When a two-dimensional structure of ordered GaTe0.5Se0.5 (+1% biaxial strain in its plane) is calculated with GGA-PBEsol (remark: without LO-TO splitting), the top optical phonon is 293 cm⁻¹.

We ran GGA-PBEsol on MgCdZn4O6 in Cm and found that its calculated smallest direct gap is 0.594 eV.

When hexagonal HfMoN2 in P-6m2 is calculated with PBEsol+SOC (remark: doubtful), the mean Fermi velocity is 2.787 10⁵ m/s.

We ran GGA-PBEsol on Cd4SeTe3 in P3m1 (-2% biaxial strain in the (0001) plane) and found that its volume is 31.9 Å³ per atom.

We ran PET-OMat-S (machine-learned potential) on tetragonal ordered InAs0.5Sb0.5 in P-4m2 and found that its volume is 33.0 Å³ per atom.

We ran revPBE on tetragonal Al4CoNi2Pt in I4/mmm (-1.5% biaxial strain in the (001) plane, other dimensions held) and found that its calculated band gap is 0.00 eV.

We ran r²SCAN on orthorhombic ordered Ti0.5Hf0.5Si2 in F222 and found that its density of states within about 0.2 eV of the Fermi level is 0.314 states/eV per atom.

When orthorhombic CdO4Sn2Zn in Imm2 is calculated with GGA-PBE, the volume is 18.6 Å³ per atom.

When trigonal Ge2Lu2O5 in P-3m1 (at 2 GPa) is calculated with SevenNet-l3i5 (machine-learned potential), the volume is 13.9 Å³ per atom.

When trigonal Mn2P2Sr in P-3m1 is calculated with rev-vdW-DF2, the calculated band gap is 0.00 eV.

We ran r²SCAN on epsilon-indium monoselenide (-2.4% biaxial strain in the (0001) plane) and found that its calculated band gap is 1.15 eV. When unstrained InSe (P-6m2) is measured, the band gap is 1.31 eV (4 K, near-band-edge photoluminescence peak).

We ran GGA-PBE on orthorhombic AgGe2MgNi2 in Pmn2_1 and found that its volume is 15.3 Å³ per atom.

We ran r²SCAN on a two-dimensional structure of zinc(II) oxide and found that its ionization potential is 4.24 eV.

When rhombohedral Cl12InK4Ta in R-3m is calculated with HSE, the calculated smallest direct gap is 2.844 eV.

When Si2CGe in P-4m2 (+2% biaxial strain in the (001) plane) is calculated with PBE+D3(BJ) (remark: without LO-TO splitting), the top optical phonon is 600 cm⁻¹.

When trirutile iron(II) tantalate (spins ferromagnetic) is calculated with HSE, the calculated band gap is 1.87 eV.

We ran MACE-MPA-0 (machine-learned potential) on monoclinic LaN8O6Si6Y3 in Cm and found that its lowest optical phonon at the zone centre (negative if imaginary) is 79.35 cm⁻¹.

We ran r²SCAN on In2GaAlSb4 in P-4m2 (+3% uniaxial strain along [001]) and found that its energy relative to the unstrained cell is 4.634 meV/atom and its uniaxial stress, positive in tension is 1.593 GPa.

We ran GGA-PBEsol on Gd2O2S in P-3m1 (on the lattice of Lu2O2S) and found that its largest spin moment on one atom is 6.767 μB. Experimentally, unstrained Gd2O2S (P-3m1) has an ordered moment of 6.78 μB (powder, for Gd, 1.8 K, magnetisation plateau above 12 T).

When trigonal SSeTeZn3 in P3m1 (-1.5% biaxial strain in the (11-20) plane) is calculated with Stillinger-Weber (force field), the volume is 23.4 Å³ per atom.

We ran r²SCAN on orthorhombic Cu2P2Si in Pmmm (at 20 GPa) and found that its volume is 12.7 Å³ per atom.

When PbSi3C2Ge2 in P3m1 (on the lattice of SnSi3C2Ge2) is calculated with GGA-PBEsol, the calculated band gap is 0.00 eV.

We ran GGA-PBEsol on rhombohedral AlGaPSb in R3m (+2% biaxial strain in the (0001) plane) and found that its calculated smallest direct gap is 0.169 eV.

When tetragonal ordered W0.75Mo0.25O3 in P4mm is calculated with SevenNet-0 (machine-learned potential), the volume is 14.5 Å³ per atom.

When orthorhombic GeV5W3 in Fmm2 is calculated with SevenNet-0 (machine-learned potential), the bulk modulus is 216 GPa.

When TiHfRu2N2 in P4mm is calculated with GGA-PBEsol, the density of states within about 0.2 eV of the Fermi level is 1.183 states/eV per atom.

We ran GGA-PBEsol on ZrSiC2 in R3m and found that its calculated smallest direct gap is 0.969 eV.

We ran DFT-LDA on a two-dimensional structure of Pt2S2Se4Ti and found that its hole mass (harmonic mean over directions) is 0.295 m_e.

When monoclinic Si11Sn in Cm (-1.5% biaxial strain in the (001) plane) is calculated with SevenNet-l3i5 (machine-learned potential), the energy relative to the unstrained cell is 4.027 meV/atom and the mean in-plane stress, positive in tension is -2.011 GPa.

When Li2Co12P7 in P-6 is calculated with GGA-PBE, the net moment is 0.00 μB per atom.

We ran MACE-MPA-0+D3(BJ) (machine-learned potential) on hexagonal B6N5P in P-6m2 and found that its lowest optical phonon at the zone centre (negative if imaginary) is -573.9 cm⁻¹.

When cubic Cd3Y in Fm-3m is calculated with r²SCAN (remark: without LO-TO splitting), the top optical phonon is 157 cm⁻¹.